Simulation summary

DFT (PBEsol) gives a (100)-oriented eta2-CuAl surface [C2/m] (15.9 Å film) a work function of 4.1 eV.

DFT (PBE) gives the (110) surface of B2 NiAl [Pm-3m] (14.3 Å film) a work function of 4.8 eV. As measured, it has a work function of 4.81 eV (CsCl structure (B2), (110) face, photoemission low-energy cutoff).

DFT (PBEsol) predicts that a (110)-oriented Al4Ni3Pt surface [P4/mmm] (10.2 Å film) has a work function of 4.9 eV.

rev-vdW-DF2 predicts that a sheet of NiClI [R3m] (2 layers) (remark: doubtful) has a work function of 6.3 eV.

revPBE predicts that the (11-20) surface of CoNiSi4 [R-3m] (5.7 Å film) has a work function of 4.7 eV.

DFT (PBEsol) predicts that a (110)-oriented bcc indium surface (13.2 Å film) has a work function of 3.9 eV. Experiment gives In (tetragonal, I4/mmm) a work function of 4.12 eV.

DFT (PBE) gives a slab cut parallel to the (100) plane of ordered NiGe0.5Si0.5 (about 9 Å thick, with Pd for the outermost Ge) a work function of 4.8 eV.

DFT (PBEsol) predicts that a (100)-oriented Sn3Si2CGe4 surface [Imm2] (6.0 Å film) has a work function of 4.6 eV.